DFT results

Compound	Space group	Theory	Remark	Result	experimental value
vanadium digermanide (VGe<sub>2</sub>)	#70	r²SCAN	-	bulk elastic modulus 129 GPa	-
La<sub>3</sub>AuO<sub>6</sub>	#10	r²SCAN	-	effective mass of holes at 3° to the c-axis 1.2 m0; hole effective mass along the b axis 1.6 m0; hole mass 3° off the bc-plane normal 13 m0	-
Ag(AsF<sub>6</sub>)<sub>2</sub>	#2	r2SCAN+rVV10	-	mean Ag spin magnetic moment including the spin polarization it induces 1 Bohr magnetons	-
CoTeSe2	P21/m	r2SCAN+rVV10	-	product of resistivity and electron mean free path along the least favourable axis 70.8 ×10⁻¹⁶ Ω m²	-
Cs<sub>3</sub>BP<sub>2</sub>	#15	r2SCAN+rVV10	-	atomic volume 36 Å^3/atom	volume = 36.78 Å³/atom (diffraction)
TlVI<sub>4</sub>	#2	r2SCAN+U+rVV10	-	number of 6s electrons per thallium atom in filled states 1.9; centroid of the occupied Tl 6s PDOS (E<sub>VBM</sub> = 0) -4.52 eV; number of 6p electrons per thallium atom in filled states 1.0; number of 3d electrons per vanadium atom in filled states 3.6; centroid of the occupied V 3d PDOS (E<sub>VBM</sub> = 0) -2.13 eV; number of 5p electrons per iodine atom in filled states 5.3	-
NaPaSe<sub>2</sub>S	#63	r2SCAN+rVV10	-	atomic volume 26 Å^3/atom	-
AgF3	P6122	r²SCAN	-	nearest-neighbour bond length d(Ag–F) 1.90 Å	-
CsIn<sub>5</sub>S<sub>8</sub>	#12	r²SCAN	-	centroid of the occupied S 3p PDOS (E<sub>VBM</sub> = 0) -1.81 eV	-
Sn<sub>5</sub>O<sub>6</sub>	#14	r2SCAN+rVV10	-	elastic tensor component C<sub>44</sub> 55.7 GPa; elastic tensor component C<sub>55</sub> 22.1 GPa; elastic tensor component C<sub>66</sub> 32.2 GPa; elastic tensor component C<sub>15</sub> -4.9 GPa; elastic tensor component C<sub>25</sub> -13.9 GPa; elastic tensor component C<sub>35</sub> 7.0 GPa	-
Ba<sub>2</sub>CuAl<sub>4</sub>Si<sub>3</sub>	#115	r²SCAN	-	mean interband ε″ (800–2500 nm) 32	-
HfAg<sub>3</sub>Zn<sub>12</sub>	#123	r²SCAN	-	Zn–Zn nearest-neighbor distance 2.66 Å; nearest-neighbour bond length d(Ag–Zn) 2.68 Å; nearest-neighbour bond length d(Hf–Zn) 2.80 Å	-
RuLaO4F	C2/m	r²SCAN	-	m<sub>e</sub>* 16.00 m0	-
Ca<sub>2</sub>RhCuN	#123	r²SCAN	-	size of the N NMR quadrupolar coupling C<sub>Q</sub> 1.50 MHz; highest N NQR frequency 1.12 MHz	-
Hf<sub>2</sub>VSi<sub>2</sub>	#127	r²SCAN	-	electric field gradient V<sub>zz</sub> at Hf 6.47 ×10²¹ V/m²; Hf quadrupolar asymmetry parameter η<sub>Q</sub> 0.50; size of the Hf NMR quadrupolar coupling C<sub>Q</sub> 527 MHz; highest Hf NQR frequency 110 MHz; electric field gradient V<sub>zz</sub> at V 1.24 ×10²¹ V/m²; V quadrupolar asymmetry parameter η<sub>Q</sub> 0.57	-
Zn<sub>2</sub>Cr<sub>5</sub>(PO<sub>4</sub>)<sub>6</sub>	#2	r2SCAN+U	-	nearest-neighbour bond length d(P–O) 1.49 Å; nearest-neighbour bond length d(Cr–O) 1.89 Å; nearest-neighbour bond length d(Zn–O) 1.92 Å	-
SrCa<sub>2</sub>Ga<sub>2</sub>	#127	r²SCAN	-	width of the energy range where the principal components of Re ε differ in sign 0.00 eV; mean interband ε″ (800–2500 nm) 23	-
ZrTiGa	P63/mmc	r²SCAN	-	product of resistivity and electron mean free path along the least favourable axis 17.4 ×10⁻¹⁶ Ω m²	-
Ca2MnRh4Ge3	P-4m2	r²SCAN	-	bulk elastic modulus 124 GPa	-
TlInMo<sub>2</sub>O<sub>8</sub>	#62	r²SCAN	-	electron density-of-states effective mass 7.7 m0; effective conduction band density of states (300 K) 5.3e+20 cm⁻³; energy separation to the next conduction band 0.00 eV; hole effective mass m<sub>p</sub>* 2.3 m0; density of states effective mass of holes 2.8 m0; effective valence band density of states (300 K) 1.2e+20 cm⁻³	-
Ti<sub>3</sub>VS<sub>4</sub>	#10	r²SCAN	-	DOS(E<sub>F</sub>) 0.57 per eV per atom	-
PuPt<sub>2</sub>GeH	#63	r²SCAN	-	mean Bader atomic volume of plutonium 20.4 Å3; mean Bader atomic volume of platinum 20.9 Å3; mean Bader atomic volume of germanium 13.6 Å3; mean Bader atomic volume of hydrogen 4.0 Å3	-
La3AtO7	Cmcm	r2SCAN shifted to the HSE06 gap + spin-orbit coupling	-	long-wavelength refractive index 2.26; high-frequency dielectric constant 5.11; n at 589 nm 2.53; optical anisotropy Δn in the long-wavelength limit 0.021; Δn at 589 nm 0.211; direct optical absorption onset E<sub>onset</sub> at 1 μm⁻¹ 2.27 eV	-
EuFeTeO<sub>6</sub>	#163	r2SCAN+U	-	volume magnetization μ<sub>0M</sub> 1.10 T	-
NiPt<sub>6</sub>Cu<sub>5</sub>	#10	r²SCAN	-	nearest-neighbour bond length d(Ni–Pt) 2.61 Å; nearest-neighbour bond length d(Pt–Cu) 2.61 Å	-
TaSe	R-3m	r2SCAN+rVV10	metallic, and in good metals electrons carry most of the heat	Wiedemann–Franz estimate of the electron thermal conductivity in PBEsol at 300 K 8.0 W/(m·K); ratio of bulk modulus to shear modulus 2.23; longitudinal wave speed c<sub>L</sub> 3.05 km/s; S-wave velocity V<sub>S</sub> 1.62 km/s; Debye sound velocity v<sub>D</sub> 1.81 km/s; characteristic Debye temperature Θ 195 K; minimum lattice contribution to the thermal conductivity 0.46 W/(m·K)	-
Hf2AgIn	P4/mmm	r²SCAN	-	electric field gradient V<sub>zz</sub> at Hf 11.9 ×10²¹ V/m²; Hf quadrupolar asymmetry parameter η<sub>Q</sub> 0.00; size of the Hf NMR quadrupolar coupling C<sub>Q</sub> 971 MHz; highest Hf NQR frequency 208 MHz; electric field gradient V<sub>zz</sub> at Ag -5.53 ×10²¹ V/m²; Ag quadrupolar asymmetry parameter η<sub>Q</sub> 0.00	-
Cu<sub>2</sub>ZnHfS<sub>4</sub>	#121	r²SCAN	-	m<sub>e</sub>* 0.92 m0	-
K<sub>3</sub>InP<sub>2</sub>	#72	r2SCAN + spin-orbit coupling	-	valence-band spin splitting Δ<sub>v</sub> 0.00 meV; valence-band spin-splitting strength α<sub>v</sub> 0.00 eV Å; spin-orbit-induced spin splitting in the conduction band 0.00 meV; conduction-band spin-splitting coefficient α 0.00 eV Å	-
Ta<sub>2</sub>OsB<sub>2</sub>	#128	r²SCAN	-	DOS at E<sub>F</sub> with SOC 0.37 per eV per atom; spin-orbit-corrected cohesive energy E<sub>coh</sub> 7.75 eV per atom	-
MoCr7	R-3m	r²SCAN	-	product of resistivity and electron mean free path along the least favourable axis 49.5 ×10⁻¹⁶ Ω m²	-
SrCuMgF<sub>6</sub>	#163	r²SCAN	-	energy above the ground-state hull 49 meV atom⁻¹; cohesive energy per atom 4.67 eV per atom; theoretical density 3.86 g/cm3	-